Calculated properties

Task: estimate the DD-PBE0 result for AlYO3 (Pnma).
Answer: calculated minimum direct band gap 8.230 eV

Q: What does GW (G0W0 from PBEsol) give for CsGeF3 (R3c)?
A: The calculated VBM–CBM gap is 6.91 eV.

Task: estimate the DFT (PBEsol) result for MgTi2W (P4/mmm).
Answer: minimum optical phonon frequency ω_min at the Γ point (imaginary modes negative) 159.2 cm^-1

Q: What does r2SCAN meta-GGA give for NbSbP2O10 (P4mm) (+1.6% biaxial strain in the (001) plane, other dimensions held)?
A: The average nearest-neighbour interatomic distance is 1.633 Å, the d_min(Nb–first shell) is 1.778 Å and the maximum distance from Nb to its first-shell neighbors is 2.157 Å.

Task: estimate the HSE06 hybrid DFT result for In2Zn3O6 (R3m) (+1.5% biaxial strain in the (0001) plane).
Answer: strain perpendicular to the (0001) plane -1.286 %

Q: What does MS1 give for L21 Co2TiGe?
A: The total magnetic moment per atom is 0.50 μ_B/atom.
Measurements on it find a saturation moment per atom of 0.4975 μB (polycrystal, 2 K, SQUID-VSM saturation magnetization).

Task: estimate the DFT (PBEsol) result for CdLiRbO2 (P3m1) (remark: doubtful).
Answer: low-frequency dielectric constant 11.4

Q: What does DFT (PBEsol) give for Na2LiBi (P63/mmc) (remark: doubtful: the gap is so narrow that the bands may be crossed or inverted)?
A: The calculated minimum direct band gap is 0.052 eV.

Task: estimate the r2SCAN+SOC result for In6AsP2Sb3 (C2/m).
Answer: DOS within ~0.4 eV of EF 0.434 states/eV per atom

Task: estimate the HSE06 hybrid DFT result for ScNiZn4 (P-6m2) (remark: doubtful: it includes the strain energy of another functional's geometry).
Answer: ΔHf -0.29 eV/atom

Task: estimate the vdW-DF2 result for Pt3RhCu2Al6 (I4mm) (+2% biaxial strain in the (001) plane).
Answer: average volume per atom 15.5 Å³ per atom

Task: estimate the r2SCAN meta-GGA result for ScTlF6 (R-3) (at 5 GPa).
Answer: minimum optical phonon frequency ω_min at the Γ point (imaginary modes negative) 69.96 cm^-1